Crystal  Symmetry  System  Method  Remark  Result  observed
BiSbS3  -  atomically thin sheet, ε_biax = +3% in plane  PBE  -  calculated minimum vertical band gap 1.186 eV  -
Ni3PdGeSi3  Pm  -  PBE  -  cell volume per atom 13.4 Å³/atom  -
HgSnSTe  P4/mmm  -  PBE  -  cell volume per atom 27.5 Å³/atom  -
WMoN2  Pmm2  -  RPBE  -  mean density of states in a window of roughly ±0.2 eV centred on E_F 0.548 states/eV per atom  -
Rb3Bi2  C2/c  -  PBE  -  mean density of states in a window of roughly ±0.2 eV centred on E_F 0.999 states/eV per atom  -
W3MoS8  P-6m2  +2.25% shear strain between [1-100] and [0001]  HSE06@PBE  -  calculated bandgap 1.30 eV  Mo0.25W0.75S2 (alloy, P63/mmc): band gap = 2.27 eV (1 layer, 300 K, scanning tunnelling spectroscopy)
cubic calcium zirconate  -  -  PBE  -  Voigt-Reuss-Hill Poisson ratio ν_VRH 0.268; longitudinal wave speed c_L in a polycrystal 8.026 km/s; v_t (polycrystal) 4.516 km/s; elastic-constant Debye temperature T_D 616.3 K  -
LiNaBr2  P4/mmm  -  PBE  -  E_form -1.41 eV per atom  -
Ce2TeS  P4/mmm  +1% biaxial strain in the (100) plane, other dimensions held  PBEsol  doubtful  mean density of states in a window of roughly ±0.2 eV centred on E_F 3.385 states/eV per atom; DOS spin polarization near E_F 66.27 %  -
MgNi3O4  R-3m  at p = 1.5 GPa  PBEsol  -  largest atomic spin magnetic moment 1.246 Bohr magnetons  -
TlGaTi2S6  Pmm2  -  r²SCAN  -  calculated bandgap 0.89 eV  -
PbHgZn6S8  P3m1  constrained to the CdHgZn6S8 lattice  PBE+D3(BJ)  -  directionally averaged hole effective mass (harmonic mean) 0.501 mₑ  -
GeSiCSn  Cm  +3% (001) biaxial strain, out-of-plane dimension fixed  PBE  -  average nearest-neighbor distance ⟨d_NN⟩ 2.157 angstrom; shortest bond length from Si to its first coordination sphere 1.931 angstrom; distance from Si to its farthest first-shell neighbor 2.103 angstrom  -
SnPb3Te4  R3m  -  PBEsol  without LO-TO splitting  highest optical phonon frequency at Γ 85 cm⁻¹  Sn0.25Pb0.75Te (alloy, Fm-3m): highest zone-centre phonon = 35.7 cm⁻¹ (film, 300 K, infrared reflectivity)
TaW4Ru3  P4/mmm  -  r²SCAN  -  calculated bandgap 0.00 eV  -
Sr2TiSnO6  I4/m  constrained to the Sr2ZrSnO6 lattice  PBE  without LO-TO splitting  highest optical phonon frequency at Γ 670 cm⁻¹  -